We ran r2SCAN meta-GGA on orthorhombic LaRh2As (Cmcm, No. 63) and found that its atomic volume is 19.4 Å^3/atom.
When triclinic CsPb2GaCl8 (P-1, No. 2) is calculated with r²SCAN+rVV10, the atomic volume is 28.7 Å^3/atom.
When Sm3Ti3O8Se2 (P21/m) is calculated with r²SCAN+U, the atomic volume is 14.9 Å^3/atom.
When monoclinic Sr8Co3N8 (C2/m, No. 12) is calculated with r2SCAN meta-GGA, the atomic volume is 18.8 Å^3/atom.
We ran r2SCAN meta-GGA on Y2TiPt2In3 (Amm2) and found that its atomic volume is 21.6 Å^3/atom.
We ran r2SCAN meta-GGA on Bi6TeO12 (R-3) and found that its atomic volume is 15.7 Å^3/atom.
When VMoGaC (P-6m2) is calculated with r2SCAN meta-GGA, the atomic volume is 12.5 Å^3/atom.
We ran r²SCAN+rVV10 on Cs2NaLi2I5 (C2/m) and found that its atomic volume is 39.0 Å^3/atom.
When trigonal KSrPuBr6 (P-31c, No. 163) is calculated with r²SCAN+rVV10, the atomic volume is 37.8 Å^3/atom.
When orthorhombic Hf4Zn3Ga (Pmmm, No. 47) is calculated with r2SCAN meta-GGA, the atomic volume is 17.8 Å^3/atom.
We ran r²SCAN+rVV10 on Tl2CrUSe4 (P2/m) and found that its atomic volume is 26.7 Å^3/atom.
We ran r²SCAN+rVV10 on Rb2SeI4 (I4/mmm) and found that its atomic volume is 44.8 Å^3/atom.
We ran r2SCAN meta-GGA on rhombohedral Sc4MgPd2Ag (R-3m, No. 166) and found that its atomic volume is 19.4 Å^3/atom.
We ran r2SCAN meta-GGA on tetragonal Ni2AgGa2 (P4/mbm, No. 127) and found that its atomic volume is 13.3 Å^3/atom.
We ran r²SCAN+rVV10 on K3Ce3TiS8 (R-3m) and found that its atomic volume is 28.0 Å^3/atom.
When monoclinic C8H4N2 (P21/c, No. 14) is calculated with r²SCAN+rVV10, the atomic volume is 10.8 Å^3/atom. Experimentally, C8H4N2 (P21/c) has a volume of 11.77 Å³/atom (293 K, diffraction).
We ran r²SCAN+rVV10 on tetragonal CsAtF (I4/mmm, No. 139) and found that its atomic volume is 34.6 Å^3/atom.
We ran r2SCAN meta-GGA on Ti2AuAl3 (R-3m) and found that its atomic volume is 16.1 Å^3/atom.
We ran r2SCAN meta-GGA on orthorhombic CrPdAs (Pnma, No. 62) and found that its atomic volume is 15.5 Å^3/atom.
When trigonal SrPdPtO6 (P312, No. 149) is calculated with r2SCAN meta-GGA, the atomic volume is 14.0 Å^3/atom.
When Sc6Ag2Al (Immm) is calculated with r2SCAN meta-GGA, the atomic volume is 22.1 Å^3/atom.
We ran r²SCAN+rVV10 on monoclinic K2CuAsCl6 (C2, No. 5) and found that its atomic volume is 24.8 Å^3/atom.
When LaCu3Zn2 (Cmmm) is calculated with r2SCAN meta-GGA, the atomic volume is 16.4 Å^3/atom.
When rhombohedral Nb3Cr (R-3m, No. 166) is calculated with r2SCAN meta-GGA, the atomic volume is 16.8 Å^3/atom.
We ran r2SCAN meta-GGA on monoclinic Sc6GaSe3S2 (C2/m, No. 12) and found that its atomic volume is 19.6 Å^3/atom.
When monoclinic ErBiI6 (C2, No. 5) is calculated with r²SCAN+rVV10, the atomic volume is 42.5 Å^3/atom.
We ran r2SCAN meta-GGA on Mn6Ge2B (P-62m) and found that its atomic volume is 12.8 Å^3/atom.
We ran r²SCAN+rVV10 on AgHgPaBr6 (P-31c) and found that its atomic volume is 38.7 Å^3/atom.
When orthorhombic NpH3 (Cmc21, No. 36) is calculated with r2SCAN meta-GGA, the atomic volume is 10.3 Å^3/atom.
We ran r²SCAN+rVV10 on orthorhombic Lu2Te3 (Fddd, No. 70) and found that its atomic volume is 32.5 Å^3/atom.
When orthorhombic Fe7Co (Pmmm, No. 47) is calculated with r2SCAN meta-GGA, the atomic volume is 11.6 Å^3/atom.
When BaAt2 (P-62m) is calculated with r²SCAN+rVV10, the atomic volume is 44.8 Å^3/atom.